Calculated properties

At the LDA level, Ca₂Pd₆Si (R-3m) shows a calculated band gap of 0.00 eV.
According to HSE, CsSnAsTe (Pmn2₁) has a calculated band gap of 0.86 eV.
According to r²SCAN, CrB-type vanadium monoboride has a calculated band gap of 0.00 eV. Experimentally, it has a band gap of 0 eV (metallic, no gap).
At the HSE level, Y2AlIrW2O12 (P21) shows a calculated band gap of 2.44 eV.
At the HSE level, Zr8Sn15TcO47F (P1) shows a calculated band gap of 1.99 eV.
At the HSE06+D3 level, ordered Ge₀.₂Si₀.₈ (R3m) shows a calculated band gap of 1.02 eV. As measured, Ge0.2Si0.8 (alloy, amorphous) has an optical gap of 1.62 eV (film, hydrogenated (a-Si1-xGex:H), glow discharge).
At the HSE level, Re₄As₆S₃ (R3m) shows a calculated band gap of 0.19 eV.
According to HSE, Cs₂NaGdH₄F₂ (Imm2) has a calculated band gap of 4.17 eV.
At the an optimally tuned hybrid with spin-orbit coupling level, Zr₃SiO₈ (I-42m) shows a calculated band gap of 6.23 eV.
At the HSE level, MgTiO₂ (P6₃/mmc) shows a calculated band gap of 1.72 eV.
At the HSE level, Cd₄OTe₃ (I-42m) shows a calculated band gap of 0.75 eV.
At the HSE level, SrPr₁₁MgBr₃₅ (Pm) (remark: 4f levels left out) shows a calculated band gap of 2.20 eV.
According to PBE0, SrSi₄O₉ (P2₁) has a calculated band gap of 7.32 eV.
According to HSE, KCuThS3 (Cmcm) has a calculated band gap of 2.99 eV. When KCuThS3 (Cmcm) is measured, the optical gap is 2.95 eV (at an unstated temperature, by optical spectroscopy).
At the GGA-PBEsol level, ScRhZrRuTe2 (R3m) shows a calculated band gap of 0.85 eV.
According to HSE, AgGa₅Se₈ (P1) has a calculated band gap of 2.02 eV.
At the HSE level, zinc-blende beryllium sulphide (F-43m) shows a calculated band gap of 4.07 eV. Experimentally, it has a band gap of 5.5 eV.
According to G0W0 with spin-orbit coupling, HgZnBeTe₃ (C222₁) has a calculated band gap of 1.86 eV.
At the HSE level, Na2Ba2YB3N6 (Fmmm) shows a calculated band gap of 2.88 eV.
According to r²SCAN, Ca₆MgCu₂₂ (Fm-3m) has a calculated band gap of 0.00 eV.
According to DD-r²SCANH with spin-orbit coupling, LiAcMgN2 (P2/m) has a calculated band gap of 2.61 eV.
According to r²SCAN, W₅Ni₂Rh₂Ir₇ (Pm) has a calculated band gap of 0.00 eV.
According to HSE, antifluorite dimagnesium silicide has a calculated band gap of 0.56 eV. In experiments on it, the band gap is 0.8 eV (approximate value).
At the r²SCAN+rVV10 level, CsBiTeS (P2₁/c) shows a calculated band gap of 1.43 eV.
At the DD-r²SCANH with spin-orbit coupling level, vanadium antimonate (I4₁/amd) shows a calculated band gap of 2.50 eV.
According to HSE, Ba₃Ga₄O₆(AsO₄)₂ (P321) has a calculated band gap of 4.28 eV.
At the HSE level, Cs₃AgTe (Pnma) shows a calculated band gap of 2.09 eV.
At the HSE level, CaYAlO4 (Pnma) shows a calculated band gap of 5.63 eV.
At the r²SCAN level, ordered Ba₀.₂Ca₀.₈O (R-3m) shows a calculated band gap of 2.79 eV.
At the r²SCAN level, orthorhombic inverse perovskite Sr₃SiO shows a calculated band gap of 0.56 eV. As measured, Sr3SiO (Pnma) has an optical gap of 0.84 eV (from a Tauc plot for a direct gap, at room temperature, by diffuse reflectance, on a pressed powder).
According to r²SCAN, HfTiBC (Cmcm) has a calculated band gap of 0.00 eV.
At the G0W0 with spin-orbit coupling level, Te₇O₆F₃₀ (P-1) shows a calculated band gap of 6.47 eV.